Calculated properties

At the DFT-r2SCAN level, ThAgSi (P6̄m2, #187) shows a volume of 22 Å³/atom.

According to r2SCAN+D4, ZrTiTe (P4/nmm, #129) has a volume of 24 Å³/atom.

At the DFT-r2SCAN level, NaYW2O8 (I-4) shows a volume of 13 Å³/atom.

According to r2SCAN+rVV10, RbS (P-62m) has a volume of 34 Å³/atom. In the lab, RbS (R-3m) shows a volume of 39.38 Å³/atom (diffraction).

At the r2SCAN+U level, Co₂TcO₄ (Imma, #74) shows a volume of 11 Å³/atom.

According to r2SCAN+U, CoTaO₄ (C2/m, #12) has a volume of 12 Å³/atom.

At the DFT-r2SCAN level, K2BiTaO6 (P4/mbm) shows a volume of 13 Å³/atom.

At the rev-vdW-DF2 level, InSbSi2Se6 (R3) shows a volume of 26 Å³/atom.

According to DFT-r2SCAN, IrCdIn₂ (Cmcm, #63) has a volume of 21 Å³/atom.

According to DFT-PBE, LiVMoO₆ (Immm, #71) has a volume of 29 Å³/atom.

According to DFT-r2SCAN, Fe2BeSi (P4/nmm) has a volume of 10 Å³/atom.

At the DFT-PBE level, LaRhBi (Pnma, #62) shows a volume of 25 Å³/atom.

According to r2SCAN+rVV10, Na₂MgSn (P6₃/mmc, #194) has a volume of 27 Å³/atom. In the lab, Na2MgSn (P63/mmc) shows a volume of 27.85 Å³/atom (293 K, diffraction).

According to DFT-r2SCAN, ScCuGe (F-43m) (no spin) has a volume of 17 Å³/atom.

According to DFT-PBE, double perovskite Ba₂CuWO₆ has a volume of 14 Å³/atom. Experimentally, Ba2CuWO6 (I4/m) has a volume of 13.37 Å³/atom (diffraction).

According to DFT-r2SCAN, Fe₂CoB (I4̄, #82) has a volume of 10 Å³/atom.

According to DFT-r2SCAN, Ba₂RuP (P4/nmm, #129) has a volume of 36 Å³/atom.

According to DFT-PBE, K2MnVCl6 (P21/c) has a volume of 24 Å³/atom.

According to DFT-HSE06, cubic Rb2GeF6 (Fm-3m) has a volume of 18 Å³/atom. Experimentally, Rb2GeF6 (P63mc) has a volume of 16.35 Å³/atom (diffraction).

At the r2SCAN+rVV10 level, BaAuTeF (P4₂/ncm, #138) shows a volume of 26 Å³/atom.

According to r2SCAN+U, Al3VO6 (R-3) has a volume of 9 Å³/atom.

According to DFT-r2SCAN, CaMgSi (Pnma, #62) has a volume of 26 Å³/atom. Experiment gives it a volume of 22.93 Å³/atom (296 K, diffraction).

At the DFT-r2SCAN level, BaYCu₂O₅ (Cmcm, #63) shows a volume of 13 Å³/atom.

According to DFT-PBE, CsNbN₂ (Fd3̄m, #227) has a volume of 22 Å³/atom.